Simulation summary

PBE predicts that Zn2STe [P-4m2] (-0.75% biaxial strain in the (110) plane) (remark: without LO-TO splitting) has a highest-frequency Γ mode without LO–TO splitting of 250 1/cm.

PET-MAD-S 1.6 (machine-learned potential) predicts that ScGaN2 [P3m1] (remark: without LO-TO splitting) has a highest-frequency Γ mode without LO–TO splitting of 644 1/cm.

PW91 gives BaSb2O6 [P-31m] (biaxially strained by -1.2% in the (0001) plane) (remark: without LO-TO splitting) a highest-frequency Γ mode without LO–TO splitting of 622 1/cm.

PET-OMat-S (machine-learned potential) predicts that Ti3Hf5C4 [P3m1] (remark: without LO-TO splitting) has a highest-frequency Γ mode without LO–TO splitting of 613 1/cm.

MACE-MPA-0 (machine-learned potential) gives PbCaTi2O6 [Cmcm] (remark: without LO-TO splitting) a highest-frequency Γ mode without LO–TO splitting of 767 1/cm.

Experiment gives GaAs (F-43m) a highest zone-centre phonon of 268.2 cm⁻¹ (far-infrared ellipsometry). PBEsol predicts that B1 GaAs (remark: without LO-TO splitting) has a highest-frequency Γ mode without LO–TO splitting of 128 1/cm.

CHGNet 0.3.0 (machine-learned potential) gives α-CsPbBr3 (under +5.4% shear between [001] and [110]) (remark: without LO-TO splitting) a highest-frequency Γ mode without LO–TO splitting of 94 1/cm.

PET-OMat-S (machine-learned potential) gives SrCaPbFeO6 [F-43m] (remark: without LO-TO splitting) a highest-frequency Γ mode without LO–TO splitting of 617 1/cm.